Computed values

[r²SCAN] AlY5Te4 (I4/m, #87): formation energy = -1.35 eV per atom
[HSE] ULu6O12 (R-3, #148): formation energy = -3.65 eV per atom
[r²SCAN] Fe2Ca11N10 (Cm, #8): formation energy = -0.89 eV per atom
[r²SCAN] Ca4SiN4 (P21/c, #14): formation energy = -1.26 eV per atom
[r²SCAN] IrTiHf (I4mm, #107): formation energy = -0.71 eV per atom
[r²SCAN] Zn3CdTe4 (I-42m, #121): formation energy = -0.56 eV per atom
[r2SCANh] SnZn2GeP4 (I-4, #82): formation energy = -0.29 eV per atom
[r²SCAN] LuFe4B (P6/mmm): formation energy = -0.19 eV per atom
[r²SCAN] Sn2La4O (I4/mmm, #139): formation energy = -1.49 eV per atom
[r2SCAN+rVV10] SmAl3B4O12 (R32, #155): formation energy = -3.13 eV per atom
[r2SCAN+U+rVV10] NbCuO3 (C2/m, #12): formation energy = -2.21 eV per atom
[r2SCAN+rVV10] LiNbO3-type zinc metastannate (R3c, #161): formation energy = -1.82 eV per atom
[r²SCAN] Ta2V2C3 (C2/m): formation energy = -0.66 eV per atom
[r²SCAN] Cs2Mo3O10 (C2/c): formation energy = -2.22 eV per atom [observed: formation enthalpy = -3077 kJ/mol (monoclinic, powder, 298.15 K, solution calorimetry)]
[r²SCAN] SnGe2O6 (Pbcn, #60): formation energy = -1.80 eV per atom
[r2SCAN+rVV10] Y3As2S (Immm, #71): formation energy = -2.03 eV per atom
[r²SCAN] Al2Ca3P4 (C2/c, #15): formation energy = -1.19 eV per atom
[r2SCAN+U] TiMn2Ba3O9 (R-3m, #166): formation energy = -2.77 eV per atom
[r²SCAN] Ba3O2Cl (C2/m): formation energy = -2.56 eV per atom
[r²SCAN] ruthenium ditelluride (C2/m, #12), spin polarisation off: formation energy = -0.29 eV per atom [observed: RuTe2 (Pa-3): formation enthalpy = -121.1 kJ/mol (powder, 298.15 K, Knudsen effusion mass spectrometry at 860-1030 K)]
[r²SCAN] sulvanite-type Cu3VTe4 (P-43m): formation energy = -0.30 eV per atom
[r²SCAN] Zn2SrO3 (Pmn21, #31): formation energy = -2.02 eV per atom
[r²SCAN] V2MgO5 (Cmcm, #63): formation energy = -2.73 eV per atom
[rev-vdW-DF2] strontium selenite (P21/m, #11): formation energy = -2.02 eV per atom [observed: SrSeO3 (phase not stated): formation enthalpy = -250.4 kcal/mol (298 K)]